First-principles data

## MnFe2Se3 (space group I-4m2)
r2SCAN results
mean atomic volume: 23.4 Å³ per atom

## Mn2AsP (space group Pmmn)
r2SCAN results
net magnetic moment μ: 0.00 μ_B/atom

## tetragonal Mn4PbRu2Te2 (space group I4/mmm, no. 139)
r2SCAN results
mean atomic volume: 20.0 Å³ per atom

## tetragonal Ir2Mn5PtTe2 (space group P4/nmm, no. 129)
r2SCAN results
energy above the convex hull of competing phases: 52 meV/atom

## tetragonal AsBiMnO (space group P4/nmm, no. 129)
r2SCAN+rVV10 results
maximum on-site magnetic moment: 3.84 μB
μ0M: 0.00 T
energy advantage of parallel spin alignment over the best alternative arrangement: -494 meV per magnetic atom

## rhombohedral CrNiO3 (space group R32, no. 155)
r2SCAN+U results
net magnetic moment μ: 0.80 μ_B/atom

## CuMn2O4 (space group I41/amd)
r2SCAN results
calculated density: 5.50 g cm⁻³
energy above the convex hull of competing phases: 23 meV/atom
E_coh per atom: 4.81 eV per atom
electronic DOS g(EF): 0.47 per eV per atom
measured: CuMn2O4 (Fd-3m): density = 5270 kg/m³

## tetragonal AlBaF7Sr (space group P4/nmm, no. 129)
r2SCAN results
strain ε of the best symmetry-retaining coincidence lattice with Si(001): 2.9 %
ε_misfit for the best simple lattice match to Si(001) without symmetry breaking: 2.9 %
in-plane strain for the best simple epitaxial match to the silicon (001) substrate: 2.9 %

## tetragonal AsFe2PRa (space group I4mm, no. 107), transition: Néel
PBE disordered spins, mean field results
molecular-field Néel point from a spin-disorder calculation: 532 K

## Ag6Mo2O7IF3 (space group P3m1)
HSE06 results
theoretical band gap: 3.01 eV

## L21 Co2SiTi
r2SCAN results
theoretical band gap: 0.00 eV

## hexagonal AsOYZn (space group P63mc, no. 186)
HSE06 results
theoretical direct band gap: 1.96 eV
measured: AsOYZn (P4/nmm): band gap = 1.9 eV (optical)

## cubic AlCo3 (space group Fm-3m, no. 225)
r2SCAN results
mean atomic volume: 11.3 Å³ per atom

## cubic AcCrO3 (space group Pm-3m, no. 221)
r2SCAN+U results
theoretical band gap: 2.92 eV

## CuNi3O4 (space group P4/nmm)
PBE+U results
heat of formation: -1.03 eV per atom

## rhombohedral F3Fe (space group R32, no. 155), transition: Néel
r2SCAN linear response results
Weiss temperature from linear-response exchange parameters: -594 K
spin-wave bandwidth (linear response): 69 meV
magnon velocity from linear response: 23.5 km/s
measured: F3Fe (rhombohedral, R-3c): Curie-Weiss temperature = -600 K (approximate)

## tetragonal C2O6SrZn (space group I-42d, no. 122)
r2SCAN results
mean atomic volume: 13.5 Å³ per atom

## tetragonal Ba2F6Fe (space group I4/mmm, no. 139)
r2SCAN+U results
strain ε of the best symmetry-retaining coincidence lattice with Fe(001): 3.8 %

## Heusler MnNi2Sb
r2SCAN results
strain ε of the best symmetry-retaining coincidence lattice with Si(001): 9.7 %
minimum matching area on Si(001) within 2% lattice mismatch: 74 Å²
ε_misfit for the best simple lattice match to Si(001) without symmetry breaking: 9.7 %
in-plane strain for the best simple epitaxial match to the silicon (001) substrate: 9.7 %

## monoclinic As4FeMn3Sr2 (space group Cm, no. 8)
r2SCAN results
mean atomic volume: 22.7 Å³ per atom

## tetragonal GaMn2NaO4 (space group I-4, no. 82)
r2SCAN results
strain ε of the best symmetry-retaining coincidence lattice with Ni(001): 5.1 %
minimum matching area on Ni(001) within 2% lattice mismatch: 109 Å²
ε_misfit for the best simple lattice match to Ni(001) without symmetry breaking: 5.1 %
in-plane strain for the best simple epitaxial match to the nickel (001) substrate: 5.1 %

## cubic perovskite Cl3KMn
r2SCAN+U results
theoretical direct band gap: 4.85 eV

## Cs3Co5Fe2Se10 (space group I-4m2)
r2SCAN results
calculated density: 5.13 g cm⁻³
energy above the convex hull of competing phases: 89 meV/atom
E_coh per atom: 3.61 eV per atom
electronic DOS g(EF): 0.20 per eV per atom

## tetragonal CoCuKS2 (space group I-4m2, no. 119)
r2SCAN results
mean atomic volume: 19.6 Å³ per atom